glaserite-type K3NaCr2O8, +3% axial strain in the [0001] direction by SevenNet-0 (machine-learned potential) -> volume 17.1 Å³/atom; vs experimental value: unstrained K3NaCr2O8 (P-3m1): volume = 15.96 Å³/atom (diffraction)
AuAg2Sn [Pmm2], -0.8% biaxial strain in the (010) plane by PET-OMAD-S (machine-learned potential) -> volume 18.7 Å³/atom
IrSb3 [Im-3] by DFT-PBEsol -> volume 25.0 Å³/atom; vs experimental value: volume = 24.73 Å³/atom (diffraction)
ordered AlP0.5As0.5 [R3m], -1.2% equibiaxial strain in (0001) by DFT-r2SCAN -> volume 21.3 Å³/atom
ordered In0.2Ga0.8As [Imm2], +2% equibiaxial strain in (001) by PET-OMat-S+D3(BJ) (machine-learned potential) -> volume 24.5 Å³/atom
HgBe4Te5 [I-4m2] by SevenNet-l3i5 (machine-learned potential) -> volume 25.3 Å³/atom
wurtzite GaP [P63mc] by DFT-PBE -> volume 21.3 Å³/atom; vs experimental value: GaP (F-43m): volume = 20.24 Å³/atom (diffraction)
PtNiGe2 [P2_1/c], -3.6% axial strain in the [001] direction by CHGNet 0.3.0 (machine-learned potential) -> volume 15.5 Å³/atom